First-principles data

| Compound | Symmetry | System | Theory | Remark | Result | measured |
|---|---|---|---|---|---|---|
| 1T-tin(IV) sulfide | - | - | PBE+D3(BJ) | - | polycrystalline shear modulus in the Voigt-Reuss-Hill approximation 23.29 GPa; VRH Young's modulus 57.42 GPa; elastic modulus C11 125.9 GPa; elastic modulus C12 32.61 GPa; elastic modulus C13 13.65 GPa | - |
| Tl2ZnTiS4 | C2/m | - | GLLB-SC | - | harmonic average of the effective mass of holes over crystal directions 0.630 m_e | - |
| CaF2 (calcium fluoride) | Fm-3m | - | DFT-PBE | - | V/N 13.9 Å^3/atom | volume = 13.59 Å³/atom (diffraction) |
| WMoO6 | Cmm2 | +1.5% uniaxial strain along [001] | HSE06@PBE | - | computed bandgap 2.60 eV | - |
| Cd2SSe | R3m | +1.5% biaxial strain in the (0001) plane | Stillinger-Weber (force field) | - | strain energy E_s 4.498 meV/atom; mean in-plane stress σ_∥ (positive = tensile) 1.796 GPa | - |
| Ba2Zr2Ge3O12 | R-3 | on the lattice of Ba2Zr2Ti3O12 | DFT-PBEsol | - | average nearest-neighbor distance 1.986 angstrom; d_avg (Ge site to first-shell neighbours) 1.897 angstrom | - |
| Ga2TeSe | P3m1 | +1.6% biaxial strain in the (0001) plane, other dimensions held | DFT (LDA) | doubtful: the gap is so narrow that the bands may be crossed or inverted | computed bandgap 0.08 eV | GaTe0.5Se0.5 (alloy, monoclinic, C2/m): band gap = 1.8 eV (nanostructure, photoluminescence) |
| ZrMo5N6 | C2/m | - | DFT (r2SCAN) | doubtful: it includes the strain energy of another functional's geometry | E_f -0.69 eV per atom | - |
| MgSn3O4 | Amm2 | - | revPBE | doubtful: it includes the strain energy of another functional's geometry | E_f -1.45 eV per atom | - |
| GeSi5N8 | I-4 | +2% biaxial strain in the (110) plane | DFT-PBE | - | V/N 10.3 Å^3/atom | - |
| PtNi3 | C2/m | spins ferromagnetic | RPBE | - | V/N 12.6 Å^3/atom | - |
| Pb2ZrSnO6 | P4/mmm | - | DFT-PBE | doubtful: it includes the strain energy of another functional's geometry | E_f -1.78 eV per atom | - |
| Mo4S4SeTe3 | Cm | - | PBE+D3(BJ) | - | a 26.45 angstrom; b-axis length 3.288 angstrom; cell length c 5.679 angstrom; crystal density 6.700 g/cm3; average nearest-neighbor distance 2.491 angstrom; conventional-cell β 102.2 ° | - |
| Cs2SnI6 (cesium hexaiodostannate) | Fm-3m | +2% uniaxial strain along [001] | DFT (r2SCAN) | without LO-TO splitting | top zone-centre optical mode 160 1/cm | - |
| Ni (nickel) | - | - | DFT (LDA) | - | V/N 10.0 Å^3/atom | volume = 10.94 Å³/atom (293 K, diffraction) |
| Ag3Bi2AsSe6 | P-3m1 | - | PET-MAD-S 1.6 (machine-learned potential) | - | bulk modulus B 60 GPa | - |